At the r²SCAN level, a neutral Al vacancy (6-fold site) in Al3S4 (Fd-3m) (56-atom cell, Al-rich) (remark: doubtful: it includes the strain energy of another functional's geometry) shows a defect formation energy of -2.3 eV. According to PBE, the (112̄0) surface of MgCdS₂ (R3̄m) (d_slab = 15.2 Å) has a VBM depth below vacuum of 5.2 eV. According to PBE, the (100) surface of TaNiAl2 (I-4m2) (3.8 Å film) has a WF of 4.0 eV. At the PBE level, chlorine replacing oxygen in rutile germanium oxide (P4₂/mnm) (site fraction 1/16) (remark: doubtful: it includes the strain energy of another functional's geometry) shows a substitution energy E_sub of 4.3 eV. At the PBE level, NbWTe₄ (Cm) shows a mean density of states in a window of roughly ±0.2 eV centred on EF of 0.505 states/eV per atom. According to PBEsol, copper replacing cadmium in CdHgSeTe (P3m1) (site fraction 1/9) has a unit cell dimension a of 4.421 angstrom, a cell parameter along the c axis of 7.290 angstrom, an average distance from the dopant site to its 4 nearest neighbors of 2.501 angstrom and a relative variation of the volume per atom of -2.000 %. At the PBE+D3(BJ) level, Au (Fm-3m) shows a cell volume per atom of 17 Å³/atom. Experiment gives it a volume of 16.96 Å³/atom (diffraction). According to PBE+D3, In₈Al₄P₁₀SbAs (Cm) has a computed energy band gap of 0.6 eV. According to SCAN, Ga₂NP (P3m1) (-2% biaxial strain in the (0001) plane) has a mean density of states in a window of roughly ±0.4 eV centred on EF of 0.063 states/eV per atom. According to MACE-MPA-0+D3(BJ) (machine-learned potential), a neutral Te interstitial in Sb4Te5Se (P1) (30-atom cell, from the pure elements) has a defect formation energy of 1.7 eV. At the PBEsol level, Ga2AlP2Sb (Imm2) (under -2.25% of biaxial strain in the (001) plane ({001} on the underlying tetragonal axes)) shows a unit cell dimension a of 3.920 angstrom, a lattice parameter b of 3.922 angstrom and a cell parameter along the c axis of 17.38 angstrom. At the HSE06 level, InGa₃O₆ (R3) shows a computed energy band gap of 3.9 eV. Measurements on (In0.25Ga0.75)2O3 (alloy) find a band gap of 4.55 eV (PLD film).